{"compound": "trigonal TaSi₂CGe₂", "space_group": "P3m1", "system": "biaxial ε∥ = -1.5%, (0001) plane", "method": "MACE-MPA-0 (machine-learned potential)", "volume per atom [A^3/atom]": 17.4}
{"compound": "hexagonal Be₃CaO₄", "space_group": "P6̄2c", "method": "GGA-PBE", "volume per atom [A^3/atom]": 10.0}
{"compound": "Ag4Cu3Al", "space_group": "Pmm2", "method": "GGA-PBEsol", "volume per atom [A^3/atom]": 14.5}
{"compound": "cubic zinc phosphide (Zn₃P₂)", "space_group": "Pn3̄m", "measured": "Zn3P2 (P42/nmc): volume 18.59 Å³/atom (diffraction)", "method": "GGA-PBEsol", "volume per atom [A^3/atom]": 17.7}
{"compound": "rhombohedral Bi₈Te₉", "space_group": "R3̄m", "system": "+0.75% axial strain in the [112̄0] direction", "measured": "unstrained Bi8Te9 (R-3m): volume 34.02 Å³/atom (diffraction)", "method": "PBE+D3(BJ)", "volume per atom [A^3/atom]": 33.8}
{"compound": "rhombohedral GeSi₄C₅", "space_group": "R3m", "method": "GGA-PBE", "volume per atom [A^3/atom]": 10.8}
{"compound": "orthorhombic AgNi₄Co₂Fe", "space_group": "Pmm2", "method": "GGA-PBEsol", "volume per atom [A^3/atom]": 11.2}
{"compound": "As2P5I3", "space_group": "Cm", "system": "at 4 GPa", "method": "PBE+D3(BJ)", "volume per atom [A^3/atom]": 21.9}